First-principles data

Experimentally, GaAs (F-43m) has a volume of 22.59 Å³/atom (diffraction). We ran r2SCAN meta-GGA on zinc-blende GaAs in F-43m and found that its cell volume per atom is 22.7 Å³/atom.